Crystal & Space group & Case & measured & Method & Remark & Result \\
\hline
ordered Hf0.5Zr0.5VO4 & No. 89 & - & - & PET-OMat-S (machine-learned potential) & without LO-TO splitting & maximum zone-center phonon frequency (no LO-TO splitting) 727 cm^-1 \\
ordered ReW0.5Mo0.5Te4 & No. 6 & P = 6 GPa & - & r2SCAN+rVV10 & - & electronic DOS in a window of about ±0.4 eV centered on the Fermi energy 0.369 states/eV per atom \\
ordered AlP0.25Sb0.75 & No. 115 & +1.5% [001]/[110] shear strain & - & GW (G0W0@PBE) & - & computed energy band gap 1.35 eV \\
Cd5SeTe4 & I-4 & - & - & GGA-PBE & - & m_e* 0.05 mₑ \\
WMo2ReS8 & No. 25 & uniaxial strain ε = +3% along [100] & - & r2SCAN+rVV10 & - & electronic DOS in a window of about ±0.4 eV centered on the Fermi energy 0.253 states/eV per atom \\
wurtzite InAs & P63mc & +1% biaxial strain in the (11-20) plane & InAs (P63mc): highest zone-centre phonon 217.2 cm⁻¹ (nanostructure, 78 K, Raman scattering) & GFN1-xTB (tight binding) & without LO-TO splitting & maximum zone-center phonon frequency (no LO-TO splitting) 229 cm^-1 \\
zinc-blende GaN & F-43m & -1.2% biaxial strain in the (110) plane & - & Tersoff (force field) & - & E_strained − E_unstrained 4.048 meV per atom; direction-averaged in-plane stress σ_ip (positive for tension) -4.800 GPa \\
B20 NiSi & P213 & +3.6% uniaxial strain along [111] & unstrained NiSi (Pnma): volume 12.10 Å³/atom (diffraction) & GGA-PBEsol & - & atomic volume 11.3 Å3/atom \\
Ga5AlN6 & No. 146 & uniaxial strain ε = +1% along [0001] & - & r²SCAN & - & average strain perpendicular to the loading direction -0.186 % \\
Cd3Sn5Se8 & No. 42 & - & - & vdW-DF-C09 & doubtful & electronic DOS in a window of about ±0.4 eV centered on the Fermi energy 0.201 states/eV per atom \\
Bi2Te2S & No. 166 & +1.2% equibiaxial strain in (0001) & - & PBEsol+D3(BJ) & without LO-TO splitting & maximum zone-center phonon frequency (no LO-TO splitting) 195 cm^-1 \\
ordered TiPtS3.5Se0.5 & No. 8 & - & - & PET-OMat-S (machine-learned potential) & - & E_f -0.78 eV atom⁻¹ \\
cubic SrTiO3 & Pm-3m & +1% uniaxial strain along [001] & unstrained SrTiO3 (cubic perovskite, Pm-3m): highest zone-centre phonon 546.1 cm⁻¹ (single crystal, 300 K, FTIR reflectivity) & GGA-PBE & without LO-TO splitting & maximum zone-center phonon frequency (no LO-TO splitting) 509 cm^-1 \\
La2SSe2 & No. 187 & +2.4% biaxial strain parallel to (10-10), zero out-of-plane strain & - & PET-MAD-S 1.6+D3(BJ) (machine-learned potential) & without LO-TO splitting & maximum zone-center phonon frequency (no LO-TO splitting) 298 cm^-1 \\
TiSiO4 & C2/m & +1.5% uniaxial strain along [010] & - & SCAN & - & computed energy band gap 2.91 eV \\
Cd4CuGaO6 & No. 10 & P = 6 GPa & - & GGA-PBEsol & - & electronic DOS in a window of about ±0.4 eV centered on the Fermi energy 0.170 states/eV per atom \\
CuAl & P4/mmm & - & CuAl (η, C2/m): density 5.31 g/cm³ & GGA-PBEsol & - & crystal density 5.832 g/cc; mean nearest-neighbor separation 2.563 Å; lattice parameter a 2.865 Å; unit-cell parameter c 3.140 Å; Cu-site bond length averaged over the 12 nearest neighbours 2.664 Å \\
CoNi3Si8 & No. 12 & +2% equibiaxial strain in (100) & - & GGA-PBE & - & electronic DOS in a window of about ±0.4 eV centered on the Fermi energy 0.217 states/eV per atom \\
fcc Au & - & - & - & LAK & - & electronic DOS in a window of about ±0.2 eV centered on the Fermi energy 0.280 states/eV per atom; ⟨v_F⟩ 14.24 10⁵ m/s \\
AgNi & No. 123 & uniaxial strain ε = +2.4% along [001] & - & EAM (force field) & - & E_strained − E_unstrained 1.386 meV per atom; uniaxial stress (tension positive) 1.348 GPa \\
Pb3Sn2TiO9 & No. 6 & -0.8% equibiaxial strain in (001) & - & MACE-MPA-0 (machine-learned potential) & - & E_strained − E_unstrained 0.976 meV per atom; direction-averaged in-plane stress σ_ip (positive for tension) -1.417 GPa \\
ordered Hf0.5Zr0.25Ti0.25Si & No. 6 & - & - & r²SCAN & - & atomic volume 16.6 Å3/atom \\
InGa2AlO6 & R3 & +2.4% biaxial strain in the (0001) plane & - & GW (G0W0@PBE) & - & computed direct gap E_g,dir 3.998 eV \\
MoSeTe & No. 160 & - & - & LDA & - & computed direct gap E_g,dir 1.297 eV \\